Experiment gives unstrained MgTe (β, wurtzite, P63mc) a band gap of 3.49 eV (direct). We ran HSE06@PBE on wurtzite MgTe (P63mc) (-4.5% biaxial strain in the (0001) plane) and found that its calculated direct gap E_g,dir is 3.118 eV.

In experiments on InP (P63mc), the band gap is 1.42 eV (nanostructure, 300 K, photoluminescence). We ran r2SCAN on WZ InP and found that its calculated direct gap E_g,dir is 1.090 eV.

When orthorhombic SiS2 (under 8 GPa) is calculated with PBE+D3(BJ), the calculated direct gap E_g,dir is 2.362 eV.

We ran HSE06@PBE on GeSi7C8 (P3m1) (-0.75% uniaxial strain along [0001]) and found that its calculated direct gap E_g,dir is 4.319 eV.

As measured, HGaO2 (Pnma) has a band gap of 5.27 eV (film). We ran optB88-vdW on β-HGaO2 (Pmn21) (+1% biaxial strain in the (001) plane) and found that its calculated direct gap E_g,dir is 3.188 eV.

We ran HSE06@PBE on Ruddlesden-Popper Sr2ZrO4 (I4/mmm) (under 12 GPa) and found that its calculated direct gap E_g,dir is 5.272 eV.

We ran HSE06@PBE on Ga3Al3P4As2 (Pmm2) (+2% [010] uniaxial strain) and found that its calculated direct gap E_g,dir is 1.979 eV.

We ran HSEsol on CaSnF4 (P21) and found that its calculated direct gap E_g,dir is 4.915 eV.

When ordered Rb0.5K0.5NbO3 (P4/mmm) (+0.8% [001] uniaxial strain) is calculated with PBE, the calculated direct gap E_g,dir is 1.504 eV.

We ran HSE06 on an atomically thin sheet of MoS2 and found that its calculated direct gap E_g,dir is 2.425 eV.

When CaV2O6 (Fm-3m) is calculated with PBE+U, the calculated direct gap E_g,dir is 0.184 eV.

When HfSiO4 (C2) (fixed TiSiO4 cell) is calculated with PBEsol, the calculated direct gap E_g,dir is 4.927 eV.